First-principles data

formula & space group & system & lab value & method & remark & result \\
\hline
Al1 Mg4 Nb1 O8 & I$\bar{4}$ & neutral vacant Mg site (Va$_{\mathrm{Mg}}$), 28 atoms per supercell, pure elements as reference & - & SCAN & doubtful: it includes the strain energy of another functional's geometry & ΔE$_f$ 8.25 eV \\
tetragonal barium dioxide(0 0 1) & I4/mmm & thickness t = 10.4 Å & - & PBE & - & E$_{vac}$ − E$_{VBM}$ 4.38 eV \\
Ir3 Rh1(0 1 0) & C2/m & thickness t = 8.1 Å & - & LDA & - & density of states N(E) averaged over approximately E$_F$ ± 0.2 eV 1.299 states/eV per atom \\
ellisite (Tl3AsS3) & R3m & - & volume 26.41 Å³/atom (diffraction) & PET-MAD-S 1.6 (machine-learned potential) & - & V/N 27.8 Å3/atom \\
w-BN & P63mc & (11-20) surface, 7.7 Å film & - & HSE06@PBE & - & E$_{vac}$ − E$_{VBM}$ 7.46 eV \\
Ge2 Si2 Ti1 W1(1 0 0) & C2 & thickness t = 6.2 Å & - & LDA & - & electron work function 4.63 eV \\
Ga2AlPAs2 & Pm & - & - & PBEsol & - & electron effective mass m* 0.08 m_0 \\
CoNiSi4 & R-3m & Pt substituting for Co, 1 in 4 & - & revPBE & - & density of states N(E) averaged over approximately E$_F$ ± 0.4 eV 0.229 states/eV per atom \\
Ta3NbC4 & P-6m2 & O substituting for C (next to 5 Ta), 1 in 16 & - & PBE & - & density of states N(E) averaged over approximately E$_F$ ± 0.4 eV 0.441 states/eV per atom \\
Lu1 Nb1 Se6 & Pm & - & - & PBE+D3(BJ) & - & average layer-to-layer distance 9.427 Å \\
yttrium monochloride & R$\bar{3}$m & nanosheet, number of layers: 1 & - & LDA & - & density of states N(E) averaged over approximately E$_F$ ± 0.2 eV 1.747 states/eV per atom \\
In3Al3AsPSb4 & Cm & - & - & PBE & - & mixing energy relative to In$_3$Al$_3$As$_2$Sb$_4$ and In$_3$Al$_3$P$_2$Sb$_4$ in the Cm structure 0.226 meV per atom \\
Ge1 N4 Si2 & I$\bar{4}$2d & In replacing Si (In$_{\mathrm{Si}}$), In doping level: 12.5% & - & LDA & - & net magnetic moment of the simulation cell (spin only) 0.994 Bohr magnetons; largest on-site spin moment 0.064 Bohr magnetons \\
Cu3 In1 O2(0001) & R$\bar{3}$m & thickness t = 13.1 Å & - & MACE-MPA-0 (machine-learned potential) & - & surface energy γ 0.06 J m⁻² \\
Al2 Bi1 O6 Sc1 & R3 & - & - & PBEsol & - & electron effective mass m* 0.59 m_0 \\
Ni & Fm-3m & (111) surface, 9.9 Å film & - & revPBE & - & density of states N(E) averaged over approximately E$_F$ ± 0.2 eV 1.594 states/eV per atom; spin polarization near the Fermi level -79.67 %; largest on-site spin moment 0.721 Bohr magnetons \\